Computed values

At the r²SCAN level, the V_C^0 defect in TaNbCN (space group Pmm2, orthorhombic) (32-atom simulation cell) shows a mean outward shift of the defect site's first shell of neighbours of 0.046 Å and a largest shift of a host atom of 0.054 Å. At the HSE level, YAlO3 (space group R-3c) shows a calculated band gap of 6.8 eV. According to GFN1-xTB (tight binding), Al2Ga4P3As3 (space group Cm, monoclinic) has a longitudinal speed of sound in a polycrystal of 5.076 km/s, a transverse speed of sound in a polycrystal of 2.855 km/s and an elastic Debye temperature of 334.8 K. At the GGA-PBEsol level, the As_Sb^0 defect (next to 4 Al) in GaAl6As5Sb2 (space group Cm, monoclinic) (42-atom simulation cell) shows a calculated gap between filled and empty levels of 0.190 eV. According to BLYP, Ba3Sr3GaBiO2 (space group P-4m2, tetragonal) has a density of states within about 0.4 eV of the Fermi level of 0.305 states/eV per atom. At the r²SCAN level, the (11-20) surface plane of Cd2SeTe (space group P3m1, trigonal) (film thickness 8.9 Å) shows a surface energy of 0.2 J/m². According to GGA-PBE, the Li_Mg defect (site 2 of 3) in MgCd (space group P3m1, trigonal) (16.7% Li doping) has a density of states within about 0.4 eV of the Fermi level of 0.347 states/eV per atom. According to GGA-PBEsol, the (100) surface plane of TaMo2 (space group Fmmm, orthorhombic) (film thickness 6.3 Å) has a surface energy of 3.7 J/m². At the GGA-PBEsol level, the (010) surface plane of RbAlO2 (space group Pna2_1, orthorhombic) (film thickness 11.9 Å) shows an electron affinity of 1.8 eV. According to GGA-PBEsol, a (101) slab of MoNi (approximately 11 Å thick, {111} in cubic notation) has a density of states within about 0.2 eV of the Fermi level of 1.000 states/eV per atom. At the r²SCAN level, a neutral Al-on-As antisite in Ga2AlAsSb2 (space group P3m1) (24-atom cell, from the pure elements) (remark: doubtful) shows a formation energy of 2.3 eV. According to GGA-PBEsol, the (11-20) surface plane of PbSiGe2 (space group R3m, rhombohedral) (film thickness 8.5 Å) (remark: doubtful) has a density of states within about 0.2 eV of the Fermi level of 0.229 states/eV per atom. At the GGA-PBEsol level, SnGeSi (space group Pmm2, orthorhombic) shows a density of states within about 0.4 eV of the Fermi level of 0.109 states/eV per atom. At the SevenNet-l3i5 (machine-learned potential) level, TiAg (space group P4/nmm) shows a formation energy of -0.1 eV per atom. In experiments on it, the formation enthalpy is -3.199 kJ/mol, or -0.01658 eV/atom (powder, direct synthesis calorimetry). At the PW91 level, B33 ZrNi (space group Cmcm, orthorhombic) shows a formation energy of -0.5 eV per atom. In experiments on ZrNi (Cmcm), the formation enthalpy is -101 kJ/mol (give or take 0.016, by direct synthesis calorimetry). According to r²SCAN, Sn4S5Te3 (space group R3m, rhombohedral) has a calculated band gap of 0.0 eV. At the r²SCAN level, a neutral Ag vacancy (next to 8 Ag and 4 Zn) in MgAg6Zn (space group P4/mmm) (32-atom cell) shows a density of states within about 0.4 eV of the Fermi level of 0.281 states/eV per atom. At the GGA-PBEsol level, the (100) surface plane of Hf4TiC5 (space group C2/m, monoclinic) (film thickness 9.3 Å) shows a density of states within about 0.2 eV of the Fermi level of 0.500 states/eV per atom. According to PET-OMAD-S (machine-learned potential), MgZn3Si4N8 (space group P1, triclinic) has a transverse speed of sound in a polycrystal of 5.011 km/s and an elastic Debye temperature of 760.1 K. According to GGA-PBEsol, GeHfN2O (space group Cm, monoclinic) has a mean electron effective mass of 0.49 electron masses. At the GGA-PBE level, CuO (space group P4_2/mmc, tetragonal) shows a formation energy of -0.6 eV per atom. Experiment gives CuO (tenorite, C2/c) a formation enthalpy of -157.3 kJ/mol, or -0.8152 eV/atom (298 K). At the r²SCAN level, a (100) slab of ZrO2 (approx. thickness 7 Å, Se instead of the outermost O) shows an ionization potential of 5.7 eV. At the r²SCAN level, Ti3IrSi4 (space group Pm, monoclinic) shows a lattice constant a of 4.911 Å, a lattice constant b of 3.760 Å, a lattice constant c of 6.215 Å and a β of the conventional cell of 91.66 °. According to DFT-LDA, IrRuSe4 (space group P2_1/c, monoclinic) has a volume of 18 Å³ per atom. At the DFT-LDA level, the H_i^0 defect in GeSi3 (space group P3m1, trigonal) (48-atom simulation cell, Si-rich chemical potentials) (remark: doubtful: it includes the strain energy of another functional's geometry) shows a formation energy of 1.2 eV. At the r2SCAN+rVV10 level, a 2D form of SnO (space group Pmn2_1, orthorhombic) (1 ML) shows an ionization potential of 5.7 eV. When SnO (P4/nmm) is measured, the ionisation energy is 4.65 eV (film, p-type, measured in air, photoelectron spectroscopy in air). According to GGA-PBEsol, the (110) surface plane of zinc-blende HgSe (film thickness 4.3 Å) has a surface energy of 0.2 J/m². According to GGA-PBE, Cs3Rb3Cl3I2Br (space group Cmm2, orthorhombic) (remark: doubtful: it includes the strain energy of another functional's geometry) has an energy of mixing from CsRbClBr and CsRbClI in the P4mm structure of 3.572 meV/atom. According to SevenNet-l3i5 (machine-learned potential), the V_Te^0 defect (site 2 of 2) in Sn2SSeTe2 (space group P3m1, trigonal) (24-atom supercell, referenced to the pure elements) (remark: doubtful: it includes the strain energy of another functional's geometry) has a formation energy of -0.2 eV. At the r²SCAN level, the Sn_Bi defect (3-fold site) in alpha-Bi2Pd (space group C2/m, monoclinic) (6.25% Sn doping) shows a lattice constant a of 12.80 Å, a lattice constant b of 4.290 Å, a lattice constant c of 5.725 Å, a mean distance from the doped site to its 3 nearest neighbours of 2.813 Å and a change in volume per atom of -0.887 %. According to PET-OMAD-S (machine-learned potential), Hg5Se2Te3 (space group R3m, rhombohedral) (remark: without LO-TO splitting) has a highest zone-center phonon frequency of 164 cm⁻¹. According to GGA-PBE, the V_Si^0 defect (site 5 of 5) in SnSi5 (space group P31m, trigonal) (36-atom simulation cell) (remark: doubtful) has a net spin moment of the cell of 0.249 μB and a largest spin moment on one atom of 0.036 μB.